Simulation summary

| Formula | Symmetry | Case | Method | Energy of formation [eV/atom] | observed |
|---|---|---|---|---|---|
| beta-Si3N4 | P63/m | starting from the P63 structure | DFT-PBEsol | -1.26 | formation enthalpy = -828 kJ/mol (powder, 298.15 K, fluorine combustion calorimetry) |